Simulation summary

When CsFeO2 [Fd-3m] is calculated with PBEsol+SOC (remark: not the ground state), the net moment is 1.1 μB/atom. When trigonal In4Al2P5As [P3m1, #156] (-1.6% (0001) biaxial strain) is calculated with HSE06 hybrid DFT, the lattice constant a is 4.024 Å, the lattice constant c is 20.28 Å, the density is 4.337 g/cm³, the mean distance to the nearest neighbour is 2.459 Å, the shortest distance from In to its first shell of neighbours is 2.505 Å and the longest distance from In to its first shell of neighbours is 2.558 Å. When monoclinic TaNbS4 [Pc, #7] is calculated with r²SCAN+D3(BJ), the volume is 19 Å³/atom. We ran GFN1-xTB (tight binding) on orthorhombic In3PAs2 [Immm, #71] and found that its volume is 20 Å³/atom. We ran HSE06 hybrid DFT on cubic LaPb [Pm-3m, #221] (cell parameters taken from LaIn) and found that its density of states within about 0.2 eV of the Fermi level is 1.110 states/eV per atom, its mean Fermi velocity is 5.052 10⁵ m/s, its elastic constant C11 is -31.98 GPa, its elastic constant C12 is 107.0 GPa and its elastic constant C44 is -27.24 GPa. We ran SevenNet-l3i5 (machine-learned potential) on Mg2ZrTiPd4Bi4 [I-4] and found that its energy of formation is -0.5 eV/atom. Measurements on CH7N7O4 (Pc) find a volume of 9.59 Å³/atom (293 K, diffraction). We ran r²SCAN+D4 on monoclinic CH7N7O4 [Pc, #7] and found that its volume is 9 Å³/atom. When Nb2Co2In [P4/mbm] (+1.5% uniaxial strain along [100]) is calculated with DFT (PBEsol), the volume is 15 Å³/atom. We ran WC on rhombohedral Al4Nb3C6 [R-3m, #166] and found that its density of states within about 0.4 eV of the Fermi level is 0.255 states/eV per atom. We ran PET-OMAD-S (machine-learned potential) on monoclinic LiHg2TlTe4 [C2, #5] and found that its energy relative to the I-42m order is -0.714 meV/atom. When monoclinic Ge2PbCl7F [Cm, #8] (cell parameters taken from Ge2SnCl7F) is calculated with HSE06 hybrid DFT, the computed band gap is 3.0 eV. We ran HSE06 hybrid DFT on orthorhombic P4N6O [Pnnm, #58] and found that its computed band gap is 6.0 eV.